r²SCAN run on NiAs-type NiTe (space group No. 194), (11-20) facet, 7.9 Å thin film finished: E_surf = 0.46 J m-2
r²SCAN run on Cd1 Se2 Zn1 (space group No. 26), (010) facet, 14.4 Å thin film finished: computed smallest direct gap = 1.724 eV [experiment: bulk Cd1 Se2 Zn1 (alloy, F-43m): band gap 2.1 eV (experimental value quoted from Adachi's 2009 compilation)]
GGA-PBE run on Ge1 Mg2 O6 Si1 (space group No. 8), neutral point defect Vac_Mg (6-fold site), 30 atoms per supercell, pure elements as reference finished: energy of formation = 7.96 eV
GGA-PBEsol run on 3C-SiC, (110) facet, 9.3 Å thick hydrogen-passivated film finished: IP = 5.09 eV
r²SCAN run on Ge3 Si5 Ti4 (space group No. 5), point defect Al_Ge (site 2 of 3), sublattice concentration 1/9 finished: substitution energy E_sub = -0.02 eV
GGA-PBEsol run on Co2HfSi2 (space group I4/mmm), (100) surface, 3.7 Å film finished: work function φ = 4.76 eV
r²SCAN run on zinc-blende GaAs finished: V/N = 22.9 Å³ per atom [experiment: volume 22.59 Å³/atom (diffraction)]
HSEsol run on InGa4AlN6 (space group Cm) finished: computed maximum gap around the Fermi energy = 2.662 eV, computed ε(lowest unoccupied) − ε(highest occupied) = 2.662 eV
GGA-PBE run on Cu2 O1 (space group No. 224), (111) facet, 9.8 Å thin film finished: IP = 4.89 eV [experiment: ionisation energy 5.62 eV (cuprite, simple cubic, (111) face, 300 K, photoemission with 6 eV laser light)]
GGA-PBE run on Ag1 Co1 (space group No. 187), (11-20) facet, 9.5 Å thin film (remark: doubtful) finished: DOS near E_F (about ±0.2 eV) = 1.147 states/eV per atom
PET-OMAD-S (machine-learned potential) run on Ge1 Pt4 Si3 (space group No. 6), point defect Cu_Si (site 3 of 3), sublattice concentration 1/12 finished: substitution energy E_sub = 0.73 eV
TPSS run on IrSi (space group P213), Fe substituting for Ir, 1 in 16 (remark: doubtful: it includes the strain energy of another functional's geometry) finished: substitution energy E_sub = 0.63 eV
SCAN run on hexagonal Na3Sb, (0001) facet, 9.5 Å thin film finished: IP = 2.90 eV [experiment: Na3Sb (P63/mmc): ionisation energy 3.1 eV (film, photoelectric threshold energy, photoemission threshold)]
GGA-PBE run on Al1 O6 Sc3 (space group No. 146) finished: V/N = 11.0 Å³ per atom
GGA-PBE run on Pb1 S2 Sn1 (space group No. 26), (110) facet, 14.8 Å thin film finished: IP = 4.78 eV
r²SCAN run on 2H-MoTe2 (space group No. 194), isolated sheet, 4-layer finished: IP = 4.93 eV [experiment: MoTe2 (P63/mmc): ionisation energy 4.9 eV ((0001) face, photoemission)]
GGA-PBEsol run on C1 Sn1 (space group No. 160), neutral point defect Vac_Sn (site 4 of 4), simulation box of 32 atoms finished: DOS near E_F (about ±0.4 eV) = 0.220 states/eV per atom
HSE06@PBE run on Ge3 N8 Si3 (space group No. 146), point defect C_N (next to 3 Ge), sublattice concentration 1/16 finished: computed ε(lowest unoccupied) − ε(highest occupied) = 2.358 eV, total spin moment per cell = 1 μ_B, maximum site-projected spin moment = 0.241 μ_B
GGA-PBE run on TaNbC (space group P2/m), Cl substituting for C (next to 2 Nb and 4 Ta), under +1% of biaxial strain in the (001) plane ({10-10} on the underlying hexagonal axes), 12.5% Cl finished: DOS near E_F (about ±0.4 eV) = 0.422 states/eV per atom
vdW-DF-C09 run on Mo1 O5 Sn1 (space group No. 11) finished: V/N = 12.3 Å³ per atom
GGA-PBEsol run on Hf1 N2 O2 W1 (space group No. 7) finished: V/N = 10.8 Å³ per atom
GGA-PBE run on H4 Li2 Pd1 (space group No. 139), (101) facet, 11.0 Å thin film finished: computed E_g = 1.78 eV
GGA-PBE run on Si4 Ti1 Zr1 (space group No. 22), (110) facet, 6.4 Å thin film finished: DOS near E_F (about ±0.2 eV) = 0.531 states/eV per atom
r²SCAN run on Al1 As3 Ga2 (space group No. 9) finished: calculated density = 4.749 g/cm³, mean nearest-neighbor separation = 2.452 Å, a-axis length = 11.99 Å, unit-cell parameter b = 6.925 Å, lattice parameter c = 7.708 Å, lattice parameter β (conventional cell) = 121.2 °